Computed values

Crystal & Space group & Method & Cell volume per atom [A^3/atom] & experiment \\
\hline
trigonal Zr$_2$TiSe$_6$ & P-31m & SCAN+rVV10 & 24.5 & - \\
Al & Fm-3m & PET-OMat-S (machine-learned potential) & 16.4 & volume 16.60 Å³/atom (diffraction) \\